Task: estimate the PET-OMat-S (machine-learned potential) result for W3MoO12 (P4mm).
Answer: mean atomic volume 14 A^3/atom

Q: What does rigid-ion Morse (force field) give for trigonal ordered Mg$_{0.5}$Zn$_{0.5}$O (P3m1, No. 156) (ordered P3m1 structure with 17% unlike-atom pairs)?
A: The mean atomic volume is 12 A^3/atom.

Q: What does MACE-MPA-0 (machine-learned potential) give for rhombohedral PdRuSi$_{4}$ (R$\bar{3}$m, No. 166) (+1% biaxial strain parallel to (0001)) (remark: doubtful: it relaxed to a cell whose proportions differ from the given one's by over 8%)?
A: The mean atomic volume is 16 A^3/atom.

Q: What does PET-OMat-S (machine-learned potential) give for trigonal NiO$_{3}$Zn$_{2}$ (P$\bar{3}$m1, No. 164)?
A: The mean atomic volume is 10 A^3/atom.

Task: estimate the PBEsol result for trigonal Ag$_{2}$Au$_{3}$Ni$_{4}$Sn$_{3}$ (P$\bar{3}$m1, No. 164).
Answer: mean atomic volume 16 A^3/atom

Task: estimate the PBE result for trigonal As$_{2}$CaMn$_{2}$ (P$\bar{3}$m1, No. 164) (+2% biaxial strain parallel to (0001)).
Answer: mean atomic volume 21 A^3/atom

Task: estimate the PET-OMAD-S (machine-learned potential) result for C15 CaNi2 (Fd-3m).
Answer: mean atomic volume 15 A^3/atom

Q: What does PET-OMAD-S (machine-learned potential) give for monoclinic BInN$_{6}$Sc$_{4}$ (Cm, No. 8)?
A: The mean atomic volume is 11 A^3/atom.

Q: What does PBE give for HfZrTi2O8 (C222) (-1% biaxial strain in the (100) plane)?
A: The mean atomic volume is 13 A^3/atom.

Q: What does r²SCAN give for B1 cadmium telluride?
A: The mean atomic volume is 28 A^3/atom.
In experiments on CdTe (F-43m), the volume is 34.01 Å³/atom (diffraction).

Task: estimate the AM05 result for wurtzite boron nitride.
Answer: mean atomic volume 6 A^3/atom
When BN (F-43m) is measured, the volume is 5.91 Å³/atom (diffraction).

Task: estimate the rVV10 result for monoclinic ordered W$_{0.5}$Mo$_{0.5}$O$_{3}$ (P2$_{1}$/m, No. 11) (-1% biaxial strain parallel to (001)).
Answer: mean atomic volume 13 A^3/atom